Simulation summary

According to PET-OMAD-S (machine-learned potential), MgZn2Se3 (space group #71) has a K_0 of 74 GPa.

At the revTPSS level, Al (space group #225) (pressure: 4 GPa) shows a V/N of 15.4 Å³/atom. When Al (Fm-3m) at ambient pressure is measured, the volume is 16.60 Å³/atom (diffraction).

According to LDA, MgMnS2 (space group R3m) (remark: not the ground state) has a harmonic average of the effective mass of holes over crystal directions of 0.435 mₑ and a largest single-site spin moment (m_max) of 4.700 Bohr magnetons.

According to r²SCAN, Ta3NbS10 (space group #99) has a theoretical E_gap of 0.00 eV.

According to PBE, Pt6InBi (space group #123) (+1.5% [001] uniaxial strain) has a V/N of 17.4 Å³/atom.

At the PBE level, ZnSiO3 (space group #155) (+3.6% [0001] uniaxial strain, lateral dimensions fixed) shows a mean nearest-neighbour distance of 1.871 Å, a shortest bond length from Si to its first coordination sphere of 1.818 Å and a longest Si–neighbour distance in the first coordination sphere of 1.889 Å.

According to PBEsol, Pb2TiNbO6 (space group P4/mmm) (+1.5% shear strain between [100] and [001]) has an electronic DOS in a window of about ±0.2 eV centered on the Fermi energy of 0.239 states/eV per atom.

At the PBEsol level, NbCr3C4 (space group #47) (in the unit cell of VCr3C4) shows a theoretical E_gap of 0.00 eV.

According to PBEsol, TiS2 (space group #164) ((0001) biaxial strain, ε_∥ = +3%, ε_⊥ = 0) has a mean magnitude of the group velocity on the Fermi surface of 2.757 10⁵ m/s.

At the PBE level, ReNiP (space group #62) (in the unit cell of MnNiP) shows an electronic DOS in a window of about ±0.4 eV centered on the Fermi energy of 0.692 states/eV per atom.

According to CHGNet 0.3.0 (machine-learned potential), Fe3Ni (space group #225) (pressure: 3 GPa) has a V/N of 11.3 Å³/atom.

At the AM05 level, BaPt5 (space group #191) ((11-20)-plane biaxial strain: -0.5%) shows a theoretical E_gap of 0.00 eV.